LaY2ScIn4 (space group R-3m); PET-OMAD-S (machine-learned potential); volume 26 Å³/atom
intermetallic TaMo₇W (space group Imm2); EAM (force field); volume 16 Å³/atom
francium telluride (Fr₂Te₃) (space group Cmc2₁); PET-MAD-S 1.6 (machine-learned potential); volume 48 Å³/atom
Cs2Rb2HgBi2 (space group R-3m); HSE06; volume 56 Å³/atom
intermetallic NbVIr₆ (space group P6̄m2); AM05; volume 14 Å³/atom
scandium niobium boride (ScNb₂B₄) (space group Immm); PET-OMAD-S (machine-learned potential); volume 11 Å³/atom
Zn₄CdMgS₂Se₄ (space group P1); SevenNet-l3i5 (machine-learned potential); volume 24 Å³/atom
intermetallic Ti₅Mn₄Cu (space group P4/mmm); PET-OMat-S (machine-learned potential); volume 14 Å³/atom
Ga₆N₅P (space group R3); HSE06; volume 13 Å³/atom
hafnium silicide (HfSi₂) (space group P2₁/m); HSE06; volume 16 Å³/atom [experiment: HfSi2 (Cmcm): volume 16.23 Å³/atom (diffraction)]
silver aluminum selenide (AgAl₅Se₈) (space group P4̄2m); PET-OMAD-S+D3(BJ) (machine-learned potential); volume 23 Å³/atom
Al₂ScCu₃SiSe₈ (space group P4̄); PBEsol; volume 22 Å³/atom
GeAs₅ (space group C2/m); HSE06; volume 19 Å³/atom
NbTa₂AsP₂ (space group Amm2); MACE-MPA-0 (machine-learned potential); volume 16 Å³/atom
Cd3HgAs8 (space group C222); PET-OMat-S (machine-learned potential); volume 27 Å³/atom
PbCGe₂Si₆ (space group Cm); PBEsol; volume 19 Å³/atom
indium aluminum selenide (InAlSe₃) (space group R3m); LDA; volume 25 Å³/atom
intermetallic Ca₂IrZn₆ (space group P3̄m1); PBEsol; volume 17 Å³/atom
copper tin sulfide (Cu₂SnS₃) (space group Cm); PET-MAD-S 1.6 (machine-learned potential); volume 20 Å³/atom [experiment: Cu2SnS3 (Cc): volume 20.06 Å³/atom (293 K, diffraction)]
WBa₂O₃F₄ (space group Cc); PET-OMAD-S (machine-learned potential); volume 16 Å³/atom [experiment: volume 15.59 Å³/atom (diffraction)]
SrIrSi2Ge (space group Fmm2); PBEsol; volume 19 Å³/atom
Nb₃SBr₇ (space group P3m1); r²SCAN+D3(BJ); volume 25 Å³/atom
Y₅TeSe₅ (space group C2/m); r2SCAN; volume 27 Å³/atom
hafnium selenide (Hf₂Se₃) (space group P2₁/m); PBEsol; volume 22 Å³/atom
KBaHgBi (space group F-43m); r2SCAN; volume 37 Å³/atom
IrIn2 (space group I4/mcm); PET-OMat-S (machine-learned potential); volume 21 Å³/atom
B4AlP3As2 (space group Imm2); PET-MAD-S 1.6 (machine-learned potential); volume 14 Å³/atom
Pb₈Se₃S₅ (space group P2/m); r2SCAN; volume 28 Å³/atom
Cs2SnPbBr6 (space group P4/m); PBEsol; volume 39 Å³/atom
YNiF5 (space group C2/c); r2SCAN (remark: not the ground state); volume 14 Å³/atom
iridium nickel oxide (Ir₂NiO₆) (space group P4₂/mnm); SevenNet-l3i5 (machine-learned potential); volume 11 Å³/atom
CuCaTeF (space group P4/nmm); PET-MAD-S 1.6+D3(BJ) (machine-learned potential); volume 19 Å³/atom